C3H2K2O5 (P21/c): calculated and measured properties

Volume: calculated: r2SCAN+rVV10 12.61 Å³/atom | experiment: 13.12 Å³/atom (295 K, diffraction)